DFT results

beta-SnSe, external pressure of 1 GPa | HSE06 | calculated VBM–CBM gap: 0.39 eV; vs experiment: SnSe (Pnma) at ambient pressure: band gap = 0.88 eV (polycrystal, 95% dense, UV-Vis-NIR reflectance)
Pd₂P (Cmc2₁) | HSEsol | calculated VBM–CBM gap: 0.00 eV
ZrTeS₂ (Pm), biaxially strained by +3% in the (001) plane | r2SCAN+D3(BJ) | calculated VBM–CBM gap: 0.52 eV
GaAl₃Cd₂Te₈ (C2) | HSE06 | calculated VBM–CBM gap: 2.42 eV